DFT results

Q: What does DFT (LDA) give for the (100) surface of SnSi5 [I-4m2] (5.9 Å film, hydrogen-capped) (remark: doubtful: it includes the strain energy of another functional's geometry)?
A: The excess energy per unit surface area vs. the bulk and free H2 molecules is 0.062 J/m2.

Q: What does DFT (r2SCAN) give for a neutral vacancy on the O sublattice (V_O) (4-fold site) in ordered Hf0.5Zr0.25Ti0.25O2 [I-42m] (24 atoms per supercell, pure elements as reference)?
A: The defect formation enthalpy ΔHf is 6.01 eV.

Q: What does DFT-PBE give for a (10-11)-oriented surface of PtTe [R-3m] (film thickness 10.1 Å) (remark: doubtful: it includes the strain energy of another functional's geometry)?
A: The specific surface energy is 0.67 J/m2.

Q: What does PBEsol+SOC give for the (010) surface of NbW [Cmmm] (15.9 Å film)?
A: The calculated bandgap energy is 0.00 eV.

Task: estimate the rev-vdW-DF2 result for α-MoCl3.
Answer: net magnetization 0.25 μ_B/atom

Q: What does DFT-PBE give for YAl2N3 [Cmc2_1] (remark: doubtful: it includes the strain energy of another functional's geometry)?
A: The E_f is -1.45 eV/atom.

Task: estimate the SCAN result for a (11-20)-oriented surface of ordered AlP0.5As0.5 [R3m] (film thickness 9.9 Å).
Answer: ionization potential (IP) 5.75 eV

Q: What does PET-OMat-S (machine-learned potential) give for a (110)-oriented surface of rock-salt ScP (film thickness 3.7 Å)?
A: The specific surface energy is 1.24 J/m2.

Q: What does DFT-PBEsol give for a (10-10)-oriented surface of FePd [P6_3/mmc] (film thickness 7.0 Å)?
A: The average nearest-neighbor distance is 2.539 angstrom, the film thickness t from the outermost nuclear positions is 6.022 angstrom and the minimum nearest-neighbour distance is 2.495 angstrom.

Task: estimate the DFT-PBEsol result for a (100)-oriented surface of Cu2GaBS4 [I-4] (film thickness 12.7 Å).
Answer: CBM depth below vacuum 4.33 eV

Q: What does MACE-MPA-0 (machine-learned potential) give for rock-salt ZrN [Fm-3m]?
A: The average volume per atom is 12.2 Å³ per atom.
In the lab, it shows a volume of 11.99 Å³/atom (diffraction).

Q: What does DFT-PBE give for a (11-20)-oriented surface of TaWN2 [P3m1] (film thickness 7.6 Å)?
A: The DOS within ~0.2 eV of EF is 0.436 states/eV per atom.

Task: estimate the DFT-PBE result for a neutral vacancy on the In sublattice (V_In) in InGaO3 [R-3] (supercell of 40 atoms).
Answer: net magnetic moment of the simulation cell (spin only) 3 μB and highest spin moment of any atom 0.451 μB

Task: estimate the BLYP result for a (001)-oriented surface of C49 HfSi2 (film thickness 9.1 Å).
Answer: work function Φ 4.00 eV
As measured, HfSi2 (Cmcm) has a work function of 4.51 eV (298 K).

Q: What does SevenNet-0 (machine-learned potential) give for Ta6AuSb [Pm-3]?
A: The E_f is -0.10 eV/atom.

Task: estimate the PBE0@PBE result for a (100)-oriented surface of ordered Ga0.5Al0.5N [P-4m2] (film thickness 7.9 Å).
Answer: calculated bandgap energy 3.84 eV

Q: What does PET-OMat-S (machine-learned potential) give for the (11-20) surface of Zn3S2Se [P3m1] (3.9 Å film)?
A: The specific surface energy is 0.27 J/m2.

Q: What does PBE+D3(BJ) give for Mg2ZnSi3N6 [Cm]?
A: The average volume per atom is 10.7 Å³ per atom.

Task: estimate the HSE06@PBE result for a neutral vacancy on the S sublattice (V_S) (next to 4 Al) in AgAl5S8 [F-43m] (supercell of 28 atoms).
Answer: calculated largest spacing between adjacent energy levels near the Fermi level 1.805 eV and calculated E_LUMO − E_HOMO 1.805 eV

Task: estimate the DFT-PBE result for Sr2CaO3 [P-3m1] (-2.4% in-plane biaxial strain, (0001)-oriented (pseudocubic {111})).
Answer: cell parameter a 3.508 angstrom and c 8.944 angstrom

Q: What does MACE-MPA-0 (machine-learned potential) give for neutral Rh on the Sc site (Rh_Sc) in B2 ScRh (32-atom supercell, Rh-rich conditions)?
A: The defect formation enthalpy ΔHf is 0.04 eV.

Q: What does RPBE+D3 give for a sheet of In2SeS [R3m] (3 layers)?
A: The calculated bandgap energy is 0.99 eV.

Task: estimate the hybrid DFT (HSE06) result for a (11-20)-oriented surface of SrCdSnH2 [P3m1] (film thickness 7.1 Å).
Answer: ionization potential (IP) 4.60 eV

Q: What does RPBE give for BaSrTiSnO6 [F-43m] (remark: doubtful: it includes the strain energy of another functional's geometry)?
A: The alloy formation enthalpy from the Fm-3m parent compounds Ba2TiSnO6 and Sr2TiSnO6 is 3.979 meV atom⁻¹.

Task: estimate the DFT-PBEsol result for Cd3SeTe2 [C2].
Answer: DOS within ~0.4 eV of EF 0.069 states/eV per atom

Q: What does hybrid DFT (HSE06) give for the (001) surface of LuN [Fm-3m] (14.1 Å film)?
A: The calculated direct gap Eg,dir is 1.084 eV.
In experiments on bulk LuN (Fm-3m), the smallest direct gap is 1.6 eV (optical interband edge).

Q: What does DFT (r2SCAN) give for a neutral vacancy on the P sublattice (V_P) (site 2 of 6) in ordered Ga0.5Al0.5P [Cm] (36 atoms per supercell, pure elements as reference)?
A: The defect formation enthalpy ΔHf is 4.03 eV.

Task: estimate the DFT-PBE result for Ti3Be [Immm] (remark: doubtful: the cell and its end members may not have kept one structure).
Answer: alloy formation energy referenced to the P63/mmc phases of beryllium and titanium 24.52 meV atom⁻¹

Q: What does DFT (r2SCAN) give for AuNiSn [I4/mmm]?
A: The average volume per atom is 17.3 Å³ per atom.

Q: What does MACE-MPA-0 (machine-learned potential) give for ordered In0.25Al0.75Sb [Pmm2]?
A: The E_f is -0.15 eV/atom.

Q: What does PW91 give for a neutral S vacancy (site 2 of 5) in Hf3ZrS5Se3 [Pm] (24-atom cell) (remark: doubtful: the moment doesn't fit the electron count, so bands are partly filled on this k-mesh)?
A: The calculated E_LUMO − E_HOMO is 0.000 eV.

Q: What does DFT-PBEsol give for a (11-20)-oriented surface of MgLu [P-6m2] (film thickness 8.2 Å)?
A: The average nearest-neighbor distance is 3.217 angstrom, the film thickness t from the outermost nuclear positions is 6.594 angstrom and the minimum nearest-neighbour distance is 3.182 angstrom.